Mg₃Zn₃S₅Se (010) in Cm, t_film = 11.8 Å | r2SCAN | calculated lowest direct bandgap 3.227 eV
YTlSeTe (112̄0) in P6̄m2, t_film = 6.3 Å | HSE06 | calculated lowest direct bandgap 2.029 eV
RbSrCl₃ (001) in Pnma, t_film = 15.2 Å | HISS | calculated lowest direct bandgap 6.649 eV
RbK₂P (110) in Fm3̄m, t_film = 16.8 Å | HISS | calculated lowest direct bandgap 0.993 eV
Pb₃CdSSe₃ in Imm2 | HLE17 | calculated lowest direct bandgap 1.741 eV
Pb₂SeTe (001) in P4/nmm, t_film = 12.6 Å | HSE12 | calculated lowest direct bandgap 1.260 eV; vs experiment: bulk PbSe0.5Te0.5 (alloy, Fm-3m): band gap 0.3 eV (300 K, optical gap)
Cd₂HgSSe₂ (112̄0) in P3m1, t_film = 4.3 Å | vdW-DF-cx | calculated lowest direct bandgap 1.626 eV
CaCl₂ (calcium dichloride) in P4₂/mnm, (101) facet, t_film = 13.9 Å | HSE06 | calculated lowest direct bandgap 6.361 eV; vs experiment: bulk CaCl2 (Pnnm): band gap 10.5 eV (single crystal, XPS and quantum yield)
Ta₃O₇F (010) in Cmmm, t_film = 10.7 Å | PBEsol | calculated lowest direct bandgap 2.610 eV
Ca₂MoN₃ (001) in P1̄, t_film = 11.8 Å | MVS | calculated lowest direct bandgap 1.613 eV
CaYSe₂F (100) in P4/nmm, t_film = 7.9 Å | HSE06 | calculated lowest direct bandgap 1.829 eV
ZrF₄ (zirconium fluoride) in P2₁/c, (001) facet, t_film = 7.7 Å | r2SCAN | calculated lowest direct bandgap 5.593 eV
NaSrBi, (10-10) film, about 7 Å thick (on the ordered crystal's own axes), with Ca for the outermost Sr | HSE06 | calculated lowest direct bandgap 0.713 eV
Li₂TeS₃ (010) in P2₁/c, t_film = 5.7 Å | HSE06 | calculated lowest direct bandgap 2.316 eV; vs experiment: bulk Li2TeS3 (P21/c): optical gap 1.95 eV (at an unstated temperature, from the optical absorption spectrum)
Sr₂Zn₃As₂O₂ (100) in I4/mmm, t_film = 6.1 Å | HSE06 | calculated lowest direct bandgap 0.997 eV
MoInO₄ (001) in P2₁/c, t_film = 7.3 Å | PBEsol | calculated lowest direct bandgap 1.705 eV